According to HSE06, TiPdGeSi (Pmn21, #31) has a V/N of 16 Å3/atom.
According to r²SCAN, KAcTe2 (P63/mmc) has a V/N of 42 Å3/atom.
At the PBEsol level, SnZn3SSe3 (P3m1) shows a V/N of 24 Å3/atom.
According to PET-OMat-S (machine-learned potential), YMoGe (P4/nmm, #129) has a V/N of 20 Å3/atom.
At the PET-OMat-S (machine-learned potential) level, La3Al2 (Immm) shows a V/N of 29 Å3/atom.
According to rSCAN, Ag2Se (P-3m1) has a V/N of 21 Å3/atom. In the lab, Ag2Se (P212121) shows a volume of 19.80 Å³/atom (diffraction).
According to r2SCAN+SOC, Li2HfIn3 (P4/mmm) has a V/N of 19 Å3/atom.
According to rVV10, ReMo2S3Se2Te (Cm, #8) has a V/N of 21 Å3/atom.
At the MS0 level, ScHfZnCd (P4mm) shows a V/N of 19 Å3/atom.
At the PBEsol level, SrInSiH (P3m1) shows a V/N of 20 Å3/atom.
According to MACE-MPA-0+D3(BJ) (machine-learned potential), Al4SiGe3P4 (Cm, #8) ((001) plane strained biaxially by -2%) has a V/N of 20 Å3/atom.
At the MACE-MPA-0 (machine-learned potential) level, BaAgP (P63/mmc, #194) shows a V/N of 26 Å3/atom. As measured, it has a volume of 25.76 Å³/atom (diffraction).
According to MACE-MPA-0 (machine-learned potential), Cs2Pb2O3 (R-3m, #166) has a V/N of 30 Å3/atom.
According to SG4, ScAgCuIn (F-43m) has a V/N of 17 Å3/atom.
According to PBEsol, CsRbLi2Se2 (P4mm, #99) has a V/N of 27 Å3/atom.
According to rVV10, CaCdF2Cl2 (P2/m, #10) has a V/N of 20 Å3/atom.